Computed values

Within DFT (r2SCAN), Mg2CdS3 in Cc, No. 9 is found to have a crystal density of 3.026 g/cm^3, an average nearest-neighbour interatomic distance of 2.463 Å, an a of 7.016 Å, a b-axis length of 12.16 Å, a lattice constant c of 7.021 Å and a lattice parameter β (conventional cell) of 109.5 °.
Mg4Zn3CdIn4 in P-43m, No. 215 was studied in optB88-vdW (remark: doubtful: it includes the strain energy of another functional's geometry), where its formation energy from the elements equals -0.06 eV per atom.
Within PBEsol+DMFT, SrLaNi4 in F-43m, No. 216 is found to have a max. long-lived d moment (PM state) of 0.089 μB, a max. d-shell μ_inst of 0.985 μB and a quasiparticle mass enhancement factor m*/m_b of 1.468.
Within DFT (PBEsol), FrCs2I3Br6 in C2/m, No. 12 is found to have a formation energy from the elements of -1.17 eV per atom.
Ga7N5As2 in R3m, No. 160 was studied in PET-MAD-S 1.6 (machine-learned potential), where its bulk modulus B_0 equals 89 GPa.
Within hybrid DFT (HSE06), La3AlO in Pm-3m, No. 221 is found to have a formation energy from the elements of -1.41 eV per atom.
SrTiPd2Al in I-4m2 was studied in DFT (PBEsol), where its near-Fermi-level density of states (DOS, window half-width ≈ 0.2 eV) equals 1.189 states/eV per atom, its VRH shear modulus G equals 18.82 GPa, its Hill Young's modulus E_H equals 52.67 GPa, its elastic stiffness constant C11 equals 96.65 GPa, its elastic stiffness constant C12 equals 86.06 GPa and its elastic stiffness constant C13 equals 74.20 GPa.
Na2PdS2 in Immm, No. 71 was studied in PET-OMat-S+D3(BJ) (machine-learned potential), where its cell volume per atom equals 19.0 Å³ per atom.
Si7C in Pmm2, No. 25 was studied in WC, where its cell volume per atom equals 17.2 Å³ per atom.
VWSe2Te2 in P-6m2 was studied in rVV10, where its softest optical mode frequency at q = 0 (negative if unstable) equals 20.41 cm⁻¹.
Within WC, VMoIrCu in Pmmm, No. 47 is found to have a near-Fermi-level density of states (DOS, window half-width ≈ 0.2 eV) of 0.684 states/eV per atom and an average Fermi velocity of 4.193 10⁵ m/s.
Within DFT (PBEsol), K4Li4Se3S in I4mm is found to have a formation energy from the elements of -1.23 eV per atom.
VNbWC3 in I4mm, No. 107 (+1% uniaxial strain along [100]) was studied in PET-MAD-S 1.6 (machine-learned potential), where its strain energy per atom equals 0.960 meV atom⁻¹ and its uniaxial stress (tension positive) equals 3.018 GPa.
Within OFR2, Sn2In2Te5 in Cm, No. 8 is found to have a calculated electronic band gap of 0.00 eV.
Mg2Zn4Se5Te in P3, No. 143 was studied in hybrid DFT (HSE06), where its calculated electronic band gap equals 2.63 eV.
Within DFT (PBEsol), CoZnSn2O6 in R3, No. 146 is found to have a softest optical mode frequency at q = 0 (negative if unstable) of 118.5 cm⁻¹.
Within vdW-DF3-opt2, Zr4InGeN2 in P-6m2, No. 187 is found to have a near-Fermi-level density of states (DOS, window half-width ≈ 0.2 eV) of 0.442 states/eV per atom.
HfTiMoCo in P4mm, No. 99 (on the lattice of HfTiMoPt) was studied in DFT (PBEsol) (remark: without LO-TO splitting), where its highest Γ-point phonon frequency equals 250 cm⁻¹.
MgRuGa in Pmmm, No. 47 was studied in DFT (r2SCAN), where its a equals 2.950 Å, its b-axis length equals 4.024 Å, its lattice constant c equals 4.563 Å, its crystal density equals 5.982 g/cm^3, its average nearest-neighbour interatomic distance equals 2.569 Å and its distance from ruthenium to the closest atom in its first coordination shell equals 2.495 Å.
Within DFT (PBEsol), δ-NiIn in Pm-3m is found to have a cell volume per atom of 14.9 Å³ per atom.
Within MACE-MPA-0 (machine-learned potential), CaSn3O4 in P-62c, No. 190 is found to have a softest optical mode frequency at q = 0 (negative if unstable) of -200.2 cm⁻¹.
Al3AsSb2 in Pmm2 was studied in PET-OMat-S+D3(BJ) (machine-learned potential), where its softest optical mode frequency at q = 0 (negative if unstable) equals 48.08 cm⁻¹, its directionally averaged lattice thermal conductivity κ_L at 300 K equals 23.86 W m⁻¹ K⁻¹ and its average lattice thermal conductivity of the isotopically pure crystal at 300 K equals 24.20 W m⁻¹ K⁻¹.
Within MACE-MPA-0 (machine-learned potential), SrFe2C2 in I4/mmm, No. 139 is found to have a softest optical mode frequency at q = 0 (negative if unstable) of 89.60 cm⁻¹.
CsCl-type KH in Pm-3m, No. 221 (-1.2% biaxial strain in the (001) plane) was studied in hybrid DFT (HSE06), where its calculated direct band gap equals 4.687 eV, its strain energy per atom equals 1.166 meV atom⁻¹ and its avg. in-plane stress (+ = tension) equals -0.666 GPa.
Ti3MoRu2 in P4/mmm, No. 123 (on the lattice of Zr3MoRu2) was studied in hybrid DFT (HSE06), where its softest optical mode frequency at q = 0 (negative if unstable) equals 72.90 cm⁻¹.
RhAgCu2 in Fm-3m was studied in DFT (PBEsol) (remark: without LO-TO splitting), where its highest Γ-point phonon frequency equals 216 cm⁻¹.
Within B1WC, ordered Rb0.5K0.5O in C2/c, No. 15 (+2.25% uniaxial strain along [001]) is found to have a calculated direct band gap of 3.663 eV.
Within HSEsol, Ba2CrTeO6 in Fm-3m, No. 225 is found to have a calculated electronic band gap of 0.00 eV.
CaPt5 in P6/mmm, No. 191 was studied in DFT (PBEsol), where its crystal density equals 15.78 g/cm^3, its average nearest-neighbour interatomic distance equals 2.729 Å, its a equals 5.310 Å, its lattice constant c equals 4.376 Å and its average distance from the Ca site to its 18 nearest neighbors equals 3.316 Å. Experiment gives it a = 5.322, c = 4.368 Å.
Within BLYP, CaO3 in Aea2, No. 41 is found to have a direction-averaged optical dielectric constant of 3.167 and an isotropically averaged refractive index n(λ → ∞) of 1.780.
Within PET-OMat-S (machine-learned potential), ordered PbS0.4Te0.6 in C2/m, No. 12 (remark: without LO-TO splitting) is found to have a highest Γ-point phonon frequency of 203 cm⁻¹.
BaWF6 in Fm-3m (-1% uniaxial strain along [001]) was studied in DFT (r2SCAN), where its calculated electronic band gap equals 0.00 eV.